Computed values

HPbSeCl (C2/m); LDA; mean electron mass 0.70 electron masses
CaPdGa2Sn (I4mm); PET-OMat-S (machine-learned potential); bulk modulus 60 GPa
PdMgSn (F-43m); HSE03; elastic constant C44 28.26 GPa; Poisson's ratio (Hill average) 0.347; longitudinal speed of sound in a polycrystal 4.277 km/s; transverse speed of sound in a polycrystal 2.072 km/s; elastic Debye temperature 251.6 K
Sc3S4 (I4/mmm), (100) biaxial strain, ε = -0.8%; r²SCAN; volume 19.4 Å³ per atom
CaAl2La (Fm-3m); GGA-PBEsol; bulk modulus 47 GPa
Ba2CuAgN (P4/mmm); r²SCAN; density 6.159 g/cm³; mean distance to the nearest neighbour 2.586 Å; lattice constant a 5.767 Å; lattice constant c 3.730 Å
RbKN2F (C2/m); GGA-PBEsol; volume 19.6 Å³ per atom
SrNiAuAg (R3m); HSE; bulk modulus 51 GPa
Re2CoSn3 (Cmmm), on the lattice of Mn2CoSn3; r²SCAN; spin polarisation near the Fermi level -8.99 %; largest spin moment on one atom 1.687 μB
Al2GaB2P5 (Cm); GGA-PBEsol; volume 16.4 Å³ per atom
Mn2Ru4Al3In3 (I4/mmm), keeping the Mn2Fe4Al3In3 lattice; LDA; density of states within about 0.4 eV of the Fermi level 0.989 states/eV per atom; spin polarisation near the Fermi level -17.19 %; largest spin moment on one atom 2.964 μB
CsRbCa2As2 (P4mm), on the lattice of CsRbCa2P2; LDA; computed smallest direct gap 1.628 eV
carbon (C) (Fd-3m), uniaxial strain ε = -1.2% along [111]; GGA-PBEsol (remark: without LO-TO splitting); top optical phonon 1342 cm⁻¹ [experiment: unstrained C (diamond, Fd-3m): highest zone-centre phonon 1332 cm⁻¹ (single crystal, T2g, Raman)]
LaYAl2 (Amm2); GGA-PBEsol; volume 26.7 Å³ per atom
Ti2AgAl3 (Cmmm), (010) biaxial strain, ε = -0.75%; r²SCAN; computed band gap 0.00 eV
Sc3HfZn4 (P4/mmm); r2SCAN+SOC; volume 18.2 Å³ per atom
Lu2FeZnO6 (R-3); r²SCAN (remark: doubtful); lowest optical phonon at the zone centre (negative if imaginary) -40.87 cm⁻¹
sulfur (S) (P3_221); HSE06+D3; lowest optical phonon at the zone centre (negative if imaginary) 18.28 cm⁻¹
BaSrN2Cl (P-1); GGA-PBEsol; volume 20.9 Å³ per atom
In3Al3P5As (P3m1); r²SCAN; lattice constant a 4.032 Å; lattice constant c 19.99 Å; density 3.867 g/cm³; mean distance to the nearest neighbour 2.445 Å
Cs2NaZnF6 (Fm-3m), at a pressure of 4 GPa; r²SCAN; volume 15.3 Å³ per atom
CaCuSiGe2 (I4mm); AM05; energy of formation -0.32 eV per atom
Co2InGe2 (P-3m1); SevenNet-l3i5 (machine-learned potential); bulk modulus 110 GPa
hcp ruthenium, uniaxial strain ε = +1.5% along [0001]; EAM (force field); volume 14.0 Å³ per atom [experiment: unstrained Ru (P63/mmc): volume 13.57 Å³/atom (diffraction)]
Be4IrIn (F-43m), keeping the Be4IrAl lattice; r²SCAN; mean distance to the nearest neighbour 2.267 Å; mean distance from the In site to its 16 nearest neighbours 2.556 Å
CsPOBrCl3 (P1); PET-OMAD-S (machine-learned potential); shear modulus (Hill average) 3.93 GPa; Young's modulus (Hill average) 9.96 GPa; Poisson's ratio (Hill average) 0.269; longitudinal speed of sound in a polycrystal 2.034 km/s; transverse speed of sound in a polycrystal 1.144 km/s; elastic Debye temperature 123.4 K
HfZrSe2Te2 (C2/m); r2SCAN+D3(BJ); lowest optical phonon at the zone centre (negative if imaginary) 60.17 cm⁻¹
BaCu2P4 (Fddd), keeping the BaAu2P4 lattice; MACE-MPA-0 (machine-learned potential); lowest optical phonon at the zone centre (negative if imaginary) -32.39 cm⁻¹
BaZnGe (P6_3/mmc); GGA-PBEsol; volume 26.6 Å³ per atom [experiment: volume 27.68 Å³/atom (diffraction)]
MnAu5 (P-62m), at a pressure of 6 GPa; MS2; computed band gap 0.00 eV
Cd4SnTe5 (I4/mmm); GGA-PBEsol (remark: without LO-TO splitting); top optical phonon 127 cm⁻¹
PtNi2Si4 (R-3m); HSE; volume 13.5 Å³ per atom